First-principles data

| formula | space group | system | method | remark | ω_max(Γ) [cm-1] | measured |
|---|---|---|---|---|---|---|
| HgGaAlS3Se | P1 | -1% biaxial strain in the (010) plane | DFT-PBEsol | without LO-TO splitting | 440 | - |
| Nb2BAs | No. 194 | - | PET-OMAD-S (machine-learned potential) | without LO-TO splitting | 613 | - |
| LaCuO | No. 129 | in the unit cell of LaAuO | SevenNet-0 (machine-learned potential) | without LO-TO splitting | 416 | - |
| SiP | No. 160 | in the unit cell of GeP | r²SCAN+rVV10 | without LO-TO splitting | 525 | unstrained SiP (Cmc21): highest zone-centre phonon 554 cm⁻¹ (polarised Raman) |
| CaNbB4 | No. 191 | - | DFT-PBEsol | without LO-TO splitting | 798 | - |
| HfV2N | P4/nmm | - | MACE-MPA-0 (machine-learned potential) | without LO-TO splitting | 513 | - |
| VWSe2Te2 | No. 156 | - | rVV10 | without LO-TO splitting | 310 | - |
| Cs2Ca2AsBi | No. 99 | - | DFT-PBEsol | without LO-TO splitting | 197 | - |
| CsAlF4 | No. 123 | in the unit cell of RbAlF4 | DFT-PBEsol | without LO-TO splitting | 698 | - |
| HgO | No. 87 | - | DFT (r2SCAN) | without LO-TO splitting | 572 | - |
| AgBSe2 | No. 9 | - | PET-MAD-S 1.6 (machine-learned potential) | without LO-TO splitting | 813 | - |
| Heusler TaCo2Al | - | -2.25% (001) biaxial strain | hybrid DFT (HSE06) | without LO-TO splitting | 340 | - |